{"compound": "ordered W0.75Mo0.25", "space_group": "Pm-3n, #223", "method": "r2SCAN meta-GGA", "electron-phonon resistivity at 300 K [uOhm cm]": 13.6}
{"compound": "Au2InAlTe4", "space_group": "I-4", "method": "PET-OMat-S+D3(BJ) (machine-learned potential)", "mean atomic volume [Å^3/atom]": 31.3}
{"compound": "YC2", "space_group": "Cmmm, #65", "method": "DFT (PBEsol)", "remark": "doubtful: the cells may differ in a second way, such as a distortion that only some of them made, so their differences needn't come from the stated change", "mean density of states in a window of roughly ±0.4 eV centred on EF [states/eV per atom]": 0.295, "frequency of the highest optical mode at Γ in the computed cell [cm⁻¹]": 1040}
{"compound": "MgSc2Pd3", "space_group": "P4/mmm, #123", "system": "P = 2.5 GPa", "method": "HSE06 hybrid DFT", "remark": "without LO-TO splitting", "top zone-centre optical mode [cm⁻¹]": 288}
{"compound": "Mo2Ru3Al", "space_group": "P4/mmm", "method": "HSE06 hybrid DFT", "second-order elastic constant C33 [GPa]": 384.3, "second-order elastic constant C44 [GPa]": 172.8, "Poisson's ratio (Hill)": 0.301, "isotropic aggregate VP [km/s]": 6.635, "isotropic aggregate VS [km/s]": 3.540, "Debye temperature from elastic wave velocities [K]": 489.3}
{"compound": "BaCaBO3F", "space_group": "P-6", "method": "MS1", "remark": "doubtful", "directional harmonic mean hole mass ⟨1/mh*⟩⁻¹ [mₑ]": 1.747}
{"compound": "MgLa2SnO6", "space_group": "R-3", "method": "DFT (PBEsol)", "low-frequency dielectric constant": 78.8, "measured": "MgLa2SnO6 (P21/c): static permittivity 19.7 (powder, Hakki-Coleman microwave resonator)"}
{"compound": "Ni3In2Sn", "space_group": "P6/mmm, #191", "method": "r2SCAN meta-GGA", "lattice parameter a [angstrom]": 5.169, "cell length c [angstrom]": 4.401, "density [g/cm³]": 8.551, "avg. NN distance rNN [angstrom]": 2.609}
{"compound": "Y3Ge2", "space_group": "R-3m, #166", "method": "HSE06+D3(BJ)", "remark": "without LO-TO splitting", "top zone-centre optical mode [cm⁻¹]": 197}
{"compound": "VCrW", "space_group": "I4mm, #107", "method": "HSE06 hybrid DFT", "remark": "without LO-TO splitting", "top zone-centre optical mode [cm⁻¹]": 369}
{"compound": "ScVO3", "space_group": "R3c", "method": "PBEsol+DMFT", "long-time d-shell moment in the paramagnet (maximum over sites) [μB]": 1.916, "maximum equal-time d-shell moment [μB]": 2.136}
{"compound": "CrRh", "space_group": "P4/mmm, #123", "method": "DFT (PBEsol)", "E_f [eV/atom]": -0.05}
{"compound": "FeCoGa2", "space_group": "C2/m, #12", "method": "r2SCAN meta-GGA", "remark": "doubtful", "mean density of states in a window of roughly ±0.4 eV centred on EF [states/eV per atom]": 0.592, "electron spin polarization in an energy window around EF [%]": -39.31, "largest atomic spin magnetic moment [μB]": 2.096}
{"compound": "La2MnCo3Ge4", "space_group": "C222, #21", "method": "HSEsol", "calculated energy gap [eV]": 0.00}
{"compound": "TaMo4", "space_group": "I4/mmm", "method": "r2SCAN+SOC", "mean atomic volume [Å^3/atom]": 16.1}
{"compound": "AgBi3S6", "space_group": "P-1, #2", "system": "-1.6% strain applied along the [010] axis", "method": "HSE06 hybrid DFT", "calculated energy gap [eV]": 0.00}
{"compound": "CaHgF4", "space_group": "P4/mmm, #123", "method": "r2SCAN meta-GGA", "E_f [eV/atom]": -2.93}
{"compound": "ScWN3", "space_group": "R3c, #161", "method": "r2SCAN meta-GGA", "mean atomic volume [Å^3/atom]": 11.6}
{"compound": "WRu2Si", "space_group": "P4/mmm", "method": "HSE06 hybrid DFT", "remark": "doubtful: it includes the strain energy of another functional's geometry", "E_f [eV/atom]": -0.47}
{"compound": "YB", "space_group": "P2_1/m, #11", "method": "HSE06 hybrid DFT", "calculated energy gap [eV]": 0.00}
{"compound": "In4GaAl3P8", "space_group": "I-4m2", "method": "r2SCAN meta-GGA", "directional harmonic mean hole mass ⟨1/mh*⟩⁻¹ [mₑ]": 0.260}
{"compound": "InNiSe2", "space_group": "P-6m2, #187", "method": "MACE-MPA-0 (machine-learned potential)", "mean atomic volume [Å^3/atom]": 21.7}
{"compound": "Cs2Na2Mg4As3P", "space_group": "I4mm, #107", "method": "r2SCAN meta-GGA", "directional harmonic mean hole mass ⟨1/mh*⟩⁻¹ [mₑ]": 0.673, "frequency of the highest optical mode at Γ in the computed cell [cm⁻¹]": 360.0, "formation energy referenced to the P4mm phases of CsNaMg2P2 and CsNaMg2As2 [meV/atom]": 5.746}
{"compound": "In3Al2N4Sb", "space_group": "Imm2, #44", "method": "DFT (PBEsol)", "calculated energy gap [eV]": 0.00}